* GeTiO₄ [P312, trigonal]: LDA+U atomic volume 19.4 Å^3/atom
* cubic diamond (carbon): PBE+D3(BJ)-ATM atomic volume 5.6 Å^3/atom [experiment: volume 5.67 Å³/atom (283 K, diffraction)]